At the r2SCAN meta-GGA level, orthorhombic MnB4 (Pnnm) shows a largest atomic moment of 0.74 μB, a magnetisation of 0.00 T, a size of the spin polarisation at Fermi level of 0.00 % and a lead of parallel spins over the best other order of -15 meV per magnetic atom.
According to r2SCAN meta-GGA, NiAs-type CrSb (P63/mmc) has a largest atomic moment of 3.24 μB, a magnetisation of 0.00 T, a size of the spin polarisation at Fermi level of 0.00 % and a lead of parallel spins over the best other order of -80 meV per magnetic atom. Measurements on it find an ordered moment of 3.2 μB (for Cr, give or take 0.4, at 25 K, by polarised neutron diffraction, on a single crystal).
At the r2SCAN meta-GGA level, orthorhombic Zr3Cr2Ga6 (Pmmn) shows a largest atomic moment of 3.09 μB, a magnetisation of 0.00 T, a size of the spin polarisation at Fermi level of 0.00 % and a lead of parallel spins over the best other order of -238 meV per magnetic atom.
At the r2SCAN+U level, Mg30NbVO32 (P4/mmm) shows a largest atomic moment of 2.23 μB, a magnetisation of 0.00 T and a lead of parallel spins over the best other order of -4 meV per magnetic atom.
At the r2SCAN meta-GGA level, orthorhombic TiCoNi2 (Amm2) shows a largest atomic moment of 1.23 μB, a magnetisation of 0.23 T, a size of the spin polarisation at Fermi level of 74 % and a lead of parallel spins over the best other order of 24 meV per magnetic atom.
According to r2SCAN meta-GGA, double perovskite Ba2FeMoO6 (Fm-3m) has a largest atomic moment of 3.74 μB, a magnetisation of 0.36 T, a size of the spin polarisation at Fermi level of 100 % and a lead of parallel spins over the best other order of 34 meV per magnetic atom. In experiments on it, the ordered moment is 4.1 μB (for Fe, give or take 0.1, at 10 K, by neutron diffraction, on a powder) and the net moment is 0.39 μB/atom (give or take 0.1, with Fe on 1.5% of the Mo sites, at 5 K, by SQUID magnetometry, on a polycrystal).
According to r2SCAN+rVV10, Ca2NdRuO6 (Pc) (remark: 4f moments left out) has a largest atomic moment of 1.60 μB, a magnetisation of 0.00 T and a lead of parallel spins over the best other order of -16 meV per magnetic atom.
According to r2SCAN meta-GGA, ScMoSi (P-62m) (remark: the magnetic order is undecided) has a largest atomic moment of 0.56 μB, a magnetisation of 0.17 T, a size of the spin polarisation at Fermi level of 28 % and a lead of parallel spins over the best other order of 3 meV per magnetic atom.